We ran PBE on a neutral Co vacancy in FeCoPtNi [P4/mmm] (32-atom cell, from the pure elements) and found that its formation energy is 1.80 eV.

We ran r²SCAN+D3(BJ)-ATM on the (001) surface of Li2TiF6 [P42/mnm] (13.6 Å film) and found that its ionization energy is 8.80 eV.

We ran r2SCAN on a neutral selenium-site vacancy in hexagonal NbWSe2Te2 [P-6m2, No. 187] (24 atoms per supercell, pure elements as reference) (remark: doubtful: it includes the strain energy of another functional's geometry) and found that its formation energy is 2.34 eV.

When Li2PtF6 [P42/mnm] is calculated with HSE06@PBE, the computed minimum direct band gap is 4.757 eV.

When ullmannite (NiSbS) is calculated with PBEsol, the lattice constant a is 5.857 angstrom, the ρ is 7.025 g/cm3, the average nearest-neighbor distance is 2.398 angstrom and the shortest nearest-neighbor distance is 2.329 angstrom. As measured, it has a = 5.91 Å (ullmannite, X-ray diffraction) and a density of 6.793 g/cm³ (ullmannite, calculated from unit cell, X-ray cell).

When a neutral germanium-site vacancy (site 1 of 2) in tetragonal SiGe5N8 [I-4, No. 82] (28 atoms per supercell, pure elements as reference) is calculated with PBEsol, the formation energy is 8.29 eV.

We ran SevenNet-l3i5 (machine-learned potential) on monoclinic HfSnS3O [Cm, No. 8] (remark: doubtful: the cell and its end members may not have kept one structure) and found that its HfSnO4–HfSnS4 mixing energy (P-421m endmembers as reference) is 50.66 meV per atom.

When cubic Cs2MoTlF6(110) [Fm-3m, No. 225] (13.5 Å thick) is calculated with LDA (remark: doubtful: it includes the strain energy of another functional's geometry), the surface energy per unit area is 0.33 J m⁻².

When B32 NaTl(001) (13.4 Å thick) is calculated with r²SCAN+SOC, the vacuum work function is 3.02 eV.

We ran LAK on ScInGaAlO6 [R3] (remark: doubtful: it includes the strain energy of another functional's geometry) and found that its ScIn2AlO6–ScGa2AlO6 mixing energy (R3 endmembers as reference) is 26.22 meV per atom.

When a neutral molybdenum-site vacancy in hexagonal TiMoS4 [P-6m2, No. 187] (supercell of 24 atoms) is calculated with PBE+D3(BJ) (remark: doubtful), the average DOS within approximately ±0.4 eV of the Fermi level is 0.536 states/eV per atom.

We ran LDA on a sheet of WSSe [R3m] (4 layers) (remark: doubtful) and found that its ionization energy is 3.58 eV.

When orthorhombic Hf3TaWC5 [Imm2, No. 44] is calculated with PBE (remark: doubtful: it includes the strain energy of another functional's geometry), the Ta4WC5–Hf4WC5 mixing energy (Immm endmembers as reference) is -13.57 meV per atom.

When orthorhombic Ti3Co2NiSi3 [Amm2, No. 38] is calculated with r2SCAN, the average DOS within approximately ±0.4 eV of the Fermi level is 0.650 states/eV per atom.

When orthorhombic TaNb5P6(010) [Imm2, No. 44] (15.1 Å thick) is calculated with r2SCAN, the average DOS within approximately ±0.2 eV of the Fermi level is 0.382 states/eV per atom.

When rhombohedral Sb2SeTe2 [R3m, No. 160] is calculated with PET-OMAD-S+D3(BJ) (machine-learned potential), the volume is 27.8 Å³/atom. Measurements on Sb2SeTe2 (R-3m) find a volume of 30.32 Å³/atom (302 K, diffraction).

We ran revPBE+D3(BJ) on orthorhombic CuAl2 [Cmmm, No. 65] and found that its average DOS within approximately ±0.2 eV of the Fermi level is 0.338 states/eV per atom.

When a neutral magnesium-site vacancy in hexagonal Li2MgPb [P6_3/mmc, No. 194] (supercell of 24 atoms) is calculated with r2SCAN, the mean outward NN displacement Δr around the defect is -0.157 angstrom and the largest atomic shift in the host crystal is 0.177 angstrom.

We ran HSE06 on trigonal In3P2Sb(11-20) [P3m1, No. 156] (8.6 Å thick) and found that its CBM depth below vacuum is 3.63 eV.

When Hg substituting for In (next to 1 In and 3 Se) in In2Ga2S3Se [P3m1] (under +1.5% of biaxial strain in the (0001) plane, 1 in 8) is calculated with PBEsol (remark: doubtful), the cell spin magnetic moment is 0.000 μB and the highest spin moment of any atom is 0.000 μB.

When phosphorus incorporated on the selenium sublattice (site 7 of 7) in monoclinic Ti4SSe7 [Pm, No. 6] (1-in-28 replacement) is calculated with PBE+D3(BJ), the average DOS within approximately ±0.4 eV of the Fermi level is 0.418 states/eV per atom.

We ran rSCAN on hexagonal CsTlMg2Cl6 [P-6m2, No. 187] and found that its computed E_gap is 5.03 eV.

We ran HSE06@PBE on orthorhombic InCl(100) [Cmcm, No. 63] (8.6 Å thick) and found that its computed E_gap is 2.36 eV.

When rhombohedral K2BiSbO6 [R3, No. 146] is calculated with MACE-MPA-0 (machine-learned potential), the volume is 16.9 Å³/atom.